First-principles data

At the r2SCAN meta-GGA level, hexagonal AgKSe (P6_3/mmc) shows a volume of 27.3 Å³ per atom. When AgKSe (P4/nmm) is measured, the volume is 25.84 Å³/atom (diffraction).

According to HSE06+D3, solid hydrogen peroxide (HO) (at 4 GPa) has a volume of 6.8 Å³ per atom. In the lab, HO (P41212) at ambient pressure shows a volume of 8.24 Å³/atom (diffraction).

At the PET-OMAD-S+D3(BJ) (machine-learned potential) level, orthorhombic ClH3Si (Cmc2_1) (at 4 GPa) shows a volume of 11.4 Å³ per atom.

At the GGA-PBEsol level, hexagonal InMg6Sn (P-6m2) shows a volume of 22.1 Å³ per atom.

According to GGA-PBEsol, CsK2Cu3As2 (R-3m) has a volume of 25.0 Å³ per atom.

According to PET-OMat-S (machine-learned potential), rhombohedral Hg2S2Te3Zn3 (R3m) has a volume of 28.4 Å³ per atom.

According to AM05, tetragonal Al2Ni3PdTi2 (P-4m2) has a volume of 13.0 Å³ per atom.

According to DFT-LDA, rhombohedral Sb (R-3m) ((11-20) biaxial strain, ε = +0.5%) has a volume of 29.9 Å³ per atom. In the lab, unstrained Sb (R-3m) shows a volume of 30.14 Å³/atom (diffraction).

At the r²SCAN+rVV10 level, monoclinic Mg3O2S2Zn (C2) shows a volume of 16.0 Å³ per atom.

At the GGA-PBEsol level, tetragonal MgSnTi2 (P4/mmm) shows a volume of 18.2 Å³ per atom.

At the GGA-PBEsol level, trigonal Mg2PbS3 (P-3m1) shows a volume of 20.1 Å³ per atom.

According to r2SCAN meta-GGA, Ta6O (C2/m) (at 20 GPa) has a volume of 15.1 Å³ per atom.

According to r2SCAN meta-GGA, trigonal In3Rh2 (P-3m1) (-0.8% [0001] uniaxial strain) has a volume of 19.1 Å³ per atom.

According to GGA-PBEsol, Ca2La4Sn2AsN (I4/mmm) has a volume of 28.9 Å³ per atom.

According to DFT-LDA, rhombohedral CuPd2Sn4 (R-3m) has a volume of 20.1 Å³ per atom.

According to N12, monoclinic AsPSe4Y6 (C2/m) has a volume of 22.7 Å³ per atom.

At the SevenNet-l3i5 (machine-learned potential) level, CrRu2Pb (R-3m) shows a volume of 15.9 Å³ per atom.

At the r2SCAN meta-GGA level, CsScS2 (R3m) shows a volume of 26.0 Å³ per atom.

According to r²SCAN-L, B2NP (P-4m2) (at 6 GPa) has a volume of 8.4 Å³ per atom.

At the PET-OMAD-S (machine-learned potential) level, zinc-blende GeSn shows a volume of 28.5 Å³ per atom.

At the r²SCAN+SOC level, trigonal Ag2Ge2LaSr (P-3m1) shows a volume of 25.0 Å³ per atom.

At the GGA-PBEsol level, ZrTaSn2S8 (C2/m) shows a volume of 23.0 Å³ per atom.

At the GGA-PBEsol level, tetragonal B2CoRuY (I-4m2) shows a volume of 12.8 Å³ per atom.

According to SevenNet-l3i5 (machine-learned potential), orthorhombic CuS3SnY (Ama2) has a volume of 22.0 Å³ per atom.